Simulation summary

formula	symmetry	case	theory	atomic volume [Å3/atom]	experiment
SnPbSSe	Pm	-0.75% uniaxial strain along [010]	LDA	25.2	-
Cu3Au-type Pt3Sn	-	-	LAK	17.0	volume 16.00 Å³/atom (diffraction)